| formula | space group | case | functional | remark | result | lab value |
|---|---|---|---|---|---|---|
| monoclinic GaAlIn2As2Sb2 | Pm | -3% (001) biaxial strain | DFT-HSE06 | - | theoretical direct band gap 0.372 eV | - |
| hexagonal VLiO2 | P63/mmc | at the lattice parameters of LiNbO2 | DFT-PBEsol | - | softest optical mode frequency at q = 0 (negative if unstable) 64.43 1/cm | - |
| tetragonal In3AgAs2Se2 | P-4m2 | - | DFT (LDA) | - | heat of formation -0.28 eV atom⁻¹ | - |
| monoclinic Hg4Be2TeSe5 | Cm | - | DFT-HSE06 | - | theoretical band gap 1.03 eV | - |
| Cd3SnTe4 | I-42m | - | r²SCAN+SOC | - | hole effective mass (harmonic mean over directions) 0.661 m_0 | - |
| rhombohedral PbPd5 | R32 | - | PET-OMat-S (machine-learned potential) | - | V/N 16.6 A^3/atom | - |
| ZnO | F-43m | -1.6% biaxial strain in the (110) plane | vdW-DF2 | - | V/N 12.8 A^3/atom | unstrained ZnO (P63mc): volume 11.90 Å³/atom (293 K, diffraction) |
| tetragonal OsBeGe | I4mm | - | TM | - | theoretical direct band gap 1.408 eV | - |
| epsilon-TaN | P-62m | at a pressure of 2 GPa | DFT-r2SCAN | - | unit-cell parameter a 5.190 angstrom; unit cell dimension c 2.904 angstrom; volumetric mass density 14.34 g/cm³; mean distance to the closest neighbouring atom 2.078 angstrom; shortest Ta nearest-neighbour distance 2.037 angstrom; longest Ta–X distance (X = first-shell neighbor) 2.160 angstrom | TaN (hexagonal, P-62m) at ambient pressure: density 14.1 g/cm³ (directly measured, not X-ray density); TaN (ε, hexagonal, P-62m) at ambient pressure: a = 5.185, c = 2.908 Å (powder, Debye-Scherrer X-ray diffraction) |
| tetragonal CuBS2 | I-42d | +1.5% uniaxial deformation along [001] | DFT-PBEsol | - | unit-cell parameter a 4.922 angstrom; unit cell dimension c 9.147 angstrom; volumetric mass density 4.152 g/cm³; mean distance to the closest neighbouring atom 2.018 angstrom; shortest B nearest-neighbour distance 1.943 angstrom; longest B–X distance (X = first-shell neighbor) 1.943 angstrom | unstrained CuBS2 (I-42d): a = 5.044, c = 8.947 Å (powder X-ray diffraction) |
| cubic AuMoZr2 | Fm-3m | - | PET-OMat-S (machine-learned potential) | - | V/N 19.2 A^3/atom | - |
| orthorhombic Ga2Co3FeCr2C2 | Fmmm | - | DFT-PBEsol | - | net magnetic moment μ 0.62 μB per atom | - |
| tetragonal Cu2Mg2Ba | I4/mmm | -1.5% uniaxial deformation along [001] | DFT-PBEsol | without LO-TO splitting | highest optical phonon frequency at Γ 246 1/cm | - |
| Pb4SSe2Te | R3m | +3% biaxial strain in the (11-20) plane | PET-OMat-S (machine-learned potential) | - | softest optical mode frequency at q = 0 (negative if unstable) 22.64 1/cm | - |
| tetragonal CoAg4 | I4/m | - | DFT-PBEsol | - | net magnetic moment μ 0.33 μB per atom | - |
| ScAlCO | P63mc | - | DFT-PBEsol | - | softest optical mode frequency at q = 0 (negative if unstable) 121.4 1/cm; isotropic average of the lattice thermal conductivity tensor at 300 K 25.80 W/mK; κ_L (⊥ c, 300 K) 27.49 W/mK; c-axis component of the lattice thermal conductivity tensor at 300 K 22.43 W/mK; average lattice thermal conductivity of the isotopically pure crystal at 300 K 25.82 W/mK | - |
| orthorhombic Ni2NbHf3 | Fmm2 | - | PET-OMat-S (machine-learned potential) | - | softest optical mode frequency at q = 0 (negative if unstable) 87.28 1/cm | - |
| orthorhombic AlGa2InSb4 | Amm2 | -3% (100) biaxial strain | DFT-PBEsol | - | V/N 29.0 A^3/atom | - |
| gamma-GeSe | P63mc | - | rVV10 | - | softest optical mode frequency at q = 0 (negative if unstable) 21.46 1/cm | - |
| rhombohedral Ga4P3Bi | R3m | - | DFT-PBEsol | - | incompressibility 65 GPa | - |
| monoclinic InAgAu2 | C2/m | - | DFT-PBEsol | - | heat of formation -0.14 eV atom⁻¹ | - |
| tetragonal Cu2CaSiP | I4mm | - | HISS | - | density of states within about 0.2 eV of the Fermi energy 0.152 states/eV per atom | - |
| AlN | P63/mmc | - | RPA@r²SCAN | - | heat of formation -1.28 eV atom⁻¹ | AlN (hexagonal, P63mc): formation enthalpy -318 kJ/mol (298 K) |
| orthorhombic ordered In0.25Al0.75N | Amm2 | -1.6% uniaxial deformation along [100] | DFT-PBEsol | - | V/N 11.6 A^3/atom | - |
| InGa3PSb3 | P3m1 | -1% uniaxial strain along [1-100] | DFT-PBEsol | - | V/N 27.7 A^3/atom | - |
| Li2ScMnSe4 | P2/m | - | DFT-r2SCAN | - | density of states within about 0.4 eV of the Fermi energy 0.227 states/eV per atom; spin polarization around the Fermi energy 92.96 %; maximum spin magnetic moment on a single atom 4.093 μ_B | - |
| BeSiBiSb | Cc | - | DFT-r2SCAN | - | average bond length from Sb to its 4 closest atoms 2.523 angstrom; average bond length from Bi to its 4 closest atoms 2.606 angstrom | - |
| Lu2TeS | R3m | - | TM | doubtful: the average over energy may be far from the value at the Fermi level itself, and can even change the other way | density of states within about 0.2 eV of the Fermi energy 0.160 states/eV per atom | - |
| orthorhombic GeCu2O4 | Fddd | - | PBEsol+SOC | - | net magnetic moment μ 0.00 μB per atom | - |
| rhombohedral Th2N2ClF | R3m | - | DFT-r2SCAN | - | maximum zone-centre vibrational frequency of the computational cell 626.8 1/cm | - |
| Heusler InCu2Sc | Fm-3m | - | DFT-HSE06 | - | V/N 16.4 A^3/atom | volume 16.09 Å³/atom (diffraction) |
| MgAg6Al | P-6m2 | - | DFT-r2SCAN | - | heat of formation -0.08 eV atom⁻¹ | - |